* lanthanum zirconate (Fd-3m): PBE0 elastic modulus C33 288 GPa, elastic modulus C44 95.5 GPa, elastic modulus C66 95.5 GPa
* Ba6Ge25 (P4132): DFT-PBEsol atomic volume 25 A^3/atom
* barium zinc tungstate (Fm-3m), on the r2SCAN structure: r2SCAN with independent particles and HSE06's gap high-frequency dielectric constant 4.56
* GdPdBi (F-43m): DFT-PBEsol cell parameter a 6.664 Å [expt.: a = 6.691 Å (300 K, powder X-ray diffraction)]
* B6O (R-3m): RPBE cell parameter a 5.423 Å, lattice parameter c 12.406 Å [expt.: a = 5.385, c = 12.32 Å (rhombohedral, alpha-boron related, hexagonal setting, powder X-ray diffraction)]
* NaCl-type sodium bromide: DFT-r2SCAN shear modulus (isotropic average) 13.5 GPa, orientation-averaged Young's modulus 33.8 GPa, aggregate Poisson's ratio 0.248, elastic modulus C11 47.3 GPa, elastic modulus C12 9.8 GPa, elastic modulus C13 9.8 GPa [expt.: shear modulus 11.4 GPa, Young's modulus 28 GPa (cubic, polycrystal, 293 K), Poisson's ratio 0.26 (cubic, polycrystal, 293 K), C11 38.7 GPa (rock-salt, single crystal, 293 K), C12 10.01 GPa (cubic, single crystal, 300 K)]
* chromium(II) chloride (Pnnm): r2SCAN+rVV10 E_form -1.4 eV/atom [expt.: formation enthalpy -395.4 kJ/mol (orthorhombic, 298 K)]
* zincochromite (zinc chromite), on the r2SCAN+D4 structure: DFT-HSE06 (remark: on the structure from r²SCAN+D4) high-frequency dielectric constant 4.36
* lawrencite (FeCl2) (R-3m): PBE0 static relative permittivity 6
* alpha-iron(III) oxide: DFT-HSE06 E_form -1.8 eV/atom [expt.: formation enthalpy -822.2 kJ/mol, or -1.704 eV/atom (trigonal, 293 K)]
* D8₈ Mn5Si3: BLYP net magnetization 1.5 μB/atom
* CsTmCdTe3 (Cmcm): rev-vdW-DF2 atomic volume 36 A^3/atom [expt.: volume 36.54 Å³/atom (293 K, diffraction)]
* russellite bismuth tungstate: BEEF-vdW atomic volume 15 A^3/atom [expt.: volume 13.55 Å³/atom (diffraction)]
* gallium tribromide (P2_1/c): rev-vdW-DF2 atomic volume 32 A^3/atom [expt.: volume 32.76 Å³/atom (diffraction)]
* KPb2Cl5 (P21/c): HSE06+D3 (remark: it relaxed far from the starting structure) calculated band-gap energy 4.6 eV [expt.: band gap 4.79 eV (monoclinic)]
* P2Se5 (P21/c): DFT-PBE E_form 0.0 eV/atom
* barium manganese fluoride (Cmc2_1): SCAN E_form -3.5 eV/atom
* downeyite (selenium dioxide): DFT-r2SCAN atomic volume 15 A^3/atom [expt.: volume 14.65 Å³/atom (173 K, diffraction)]
* Eu3Sb4S9 (Pnma): r2SCAN0 calculated minimum direct band gap 1.76 eV
* C15 HfZn2 (Fd-3m): DFT-r2SCAN net magnetization 0.3 μB/atom
* rocksalt cesium fluoride, on the r2SCAN structure: r2SCAN with independent particles and r2SCAN's gap, at 589 nm n 1.57, birefringence Δn 0.000 [expt.: refractive index 1.478 (cubic, at 589 nm, 298 K)]
* Y-211 (Y211): DFT-PBEsol (remark: in its own antiferromagnetic order) net magnetization 0.0 μB/atom
* Re2C (P63/mmc): r2SCAN+D4 E_form -0.1 eV/atom
* γ-copper iodide: r2SCAN+rVV10 shear modulus (isotropic average) 15.5 GPa, orientation-averaged Young's modulus 41.8 GPa, aggregate Poisson's ratio 0.353, elastic modulus C11 59.2 GPa, elastic modulus C12 41.6 GPa, elastic modulus C13 41.6 GPa [expt.: C11 45.1 GPa (sphalerite), C12 30.7 GPa (sphalerite)]
* orthorhombic iridium monosilicide: MS2 E_form -0.5 eV/atom [expt.: formation enthalpy -134 kJ/mol (298 K)]
* indium(I) bromide (Cmcm): SCAN E_form -0.8 eV/atom [expt.: formation enthalpy -41.9 kcal/mol (298 K)]
* spinel ZnFe2O4 (Fd-3m): BLYP (remark: without LO-TO splitting) ω_max(Γ) 575 cm^-1 [expt.: highest zone-centre phonon 647 cm⁻¹ (spinel, 300 K, Raman spectroscopy)]
* AlSb (F-43m): OFR2 (remark: without LO-TO splitting) ω_max(Γ) 316 cm^-1 [expt.: highest zone-centre phonon 319 cm⁻¹ (infrared reststrahlen reflectivity)]
* cubic thallium manganese chloride: vdW-DF2 E_form -1.4 eV/atom
* thallium bismuth telluride (R-3m): AM05 calculated band-gap energy 0.3 eV
* chromium aluminum carbide MAX phase (P6_3/mmc): B3LYP spin magnetic moment of Cr 1.73 μ_B, spin magnetic moment of C 0.16 μ_B
* eulytine (bismuth orthosilicate): revPBE static relative permittivity 16 [expt.: static permittivity 13.7 (eulytite, single crystal, 298 K)]